With SOGGA, we obtain for HfRuFeGa (F-43m) (remark: doubtful: it includes the strain energy of another functional's geometry) a formation energy from the elements of -0.4 eV per atom. With rVV10, we obtain for zirconium(IV) telluride (R-3m) a formation energy from the elements of -0.8 eV per atom. In experiments on ZrTe2 (P-3m1), the formation enthalpy is -294.1 kJ/mol, or -1.016 eV/atom (powder, 298.15 K, fluorine combustion calorimetry). With DFT (LDA), we obtain for Ca₂PbBr₆ (C2/m) (remark: doubtful: it includes the strain energy of another functional's geometry) a formation energy from the elements of -2.0 eV per atom. With BLYP, we obtain for Ti₄Mn₄Co₄SnGe₃ (P-43m) (remark: doubtful: it includes the strain energy of another functional's geometry) a formation energy from the elements of -0.2 eV per atom. Calculations on LaTeSe₂O (P4/nmm) with SevenNet-0 (machine-learned potential) yield a formation energy from the elements of -1.6 eV per atom. Calculations on Al₂InGa₃As₂Sb₄ (C2) with r²SCAN+D3(BJ)-ATM+SOC (remark: doubtful: it includes the strain energy of another functional's geometry) yield a formation energy from the elements of 0.1 eV per atom. Calculations on BaP₃ (C2/m) with RPA@r²SCAN yield a formation energy from the elements of -0.8 eV per atom. Calculations on C15 ZrIr₂ with PET-OMat-S (machine-learned potential) yield a formation energy from the elements of -0.7 eV per atom. With r²SCAN+rVV10, we obtain for Mg₇Zn₂Al₂ (C2/m) (remark: doubtful: it includes the strain energy of another functional's geometry) a formation energy from the elements of 0.0 eV per atom. With DFT-PBEsol, we obtain for Mg2CdHg5Se2Te6 (P1) (remark: doubtful: it relaxed to a cell whose proportions differ from the given one's by over 8%) a formation energy from the elements of -0.3 eV per atom. Calculations on Sc₂PdCu₂ (I4/mmm) with DFT (r2SCAN) yield a formation energy from the elements of -0.5 eV per atom. Calculations on VB₂F₈ (C2/m) with DFT (LDA) (remark: doubtful: it includes the strain energy of another functional's geometry) yield a formation energy from the elements of -2.8 eV per atom. With DFT (LDA), we obtain for InSb₅Te₉ (Cm) (remark: doubtful: it includes the strain energy of another functional's geometry) a formation energy from the elements of -0.1 eV per atom. Calculations on a sheet of In₃Ga₃SeTe₅ (Cm) (number of layers: 1) with rVV10 yield a formation energy from the elements of -0.2 eV per atom. Calculations on CrPt₅ (P4/mmm) with DFT (r2SCAN) yield a formation energy from the elements of -0.1 eV per atom. Calculations on Rh₂Cu₅NiPd₄ (I4mm) with PET-OMat-S (machine-learned potential) yield a formation energy from the elements of 0.0 eV per atom. With DFT-PBEsol, we obtain for MgCdGa₇ (Imm2) a formation energy from the elements of 0.0 eV per atom. Calculations on CaYSe₂F (P4/nmm) with DFT (r2SCAN) yield a formation energy from the elements of -2.8 eV per atom. With hybrid DFT (HSE06), we obtain for Sr2Bi2O2Te3 (C2/m) a formation energy from the elements of -1.4 eV per atom. Calculations on WMo (Cmme) with optB88-vdW (remark: doubtful: it includes the strain energy of another functional's geometry) yield a formation energy from the elements of 0.0 eV per atom. With SCAN, we obtain for A15 Nb3Pt (Pm-3n) (remark: doubtful: it includes the strain energy of another functional's geometry) a formation energy from the elements of -0.6 eV per atom. With PET-OMat-S (machine-learned potential), we obtain for MgCd₃Zn₂Te₆ (Cm) a formation energy from the elements of -0.5 eV per atom. Calculations on Pb2SnSSe2 (Imm2) with hybrid DFT (HSE06) yield a formation energy from the elements of -0.5 eV per atom. With r²SCAN+D3(BJ), we obtain for LaI3 (Cmcm) a formation energy from the elements of -2.1 eV per atom. When LaI3 (Cmcm) is measured, the formation enthalpy is -668.9 kJ/mol (298 K).